{"formula": "paramontroseite VO₂", "sg": "#62", "xc": "r2SCAN+U", "remark": "In frozen waves, with the same functional and other k-points, the mode nearest to the one at 193i cm⁻¹ lies at 177i, so that frequency is doubtful; In frozen waves, with the same functional and other k-points, the mode nearest to the one at 264 cm⁻¹ lies at 250, so that frequency is doubtful", "bulk modulus [GPa]": 90, "observed": "VO2 (monoclinic M1, P21/c): bulk modulus = 194 GPa (single crystal, 300 K, single-crystal XRD equation of state)"}